Computed values

| formula | symmetry | method | remark | result | measured |
|---|---|---|---|---|---|
| tetragonal La<sub>2</sub>WO<sub>6</sub> | I-42m, No. 121 | PET-OMAD-S (machine-learned potential) | - | lowest optical phonon at the zone centre (negative if imaginary) -96.46 cm⁻¹ | - |
| tetragonal Ba<sub>2</sub>SnZrO<sub>6</sub> | P4/mmm, No. 123 | GGA-PBEsol | - | volume 14 Å³ per atom | - |
| orthorhombic indium monoselenide (InSe) | Pnnm, No. 58 | GGA-PBEsol | without LO-TO splitting | highest zone-center phonon 225 cm⁻¹ | InSe (gamma (layered), R3m): highest zone-centre phonon = 227 cm⁻¹ (Raman) |
| rhombohedral In<sub>3</sub>Ga<sub>2</sub>N<sub>2</sub>As<sub>3</sub> | R3m, No. 160 | SevenNet-0 (machine-learned potential) | - | elastic constant C11 35.25 GPa; elastic constant C12 100.2 GPa; elastic constant C13 39.18 GPa; elastic constant C33 93.43 GPa; elastic constant C44 11.70 GPa | - |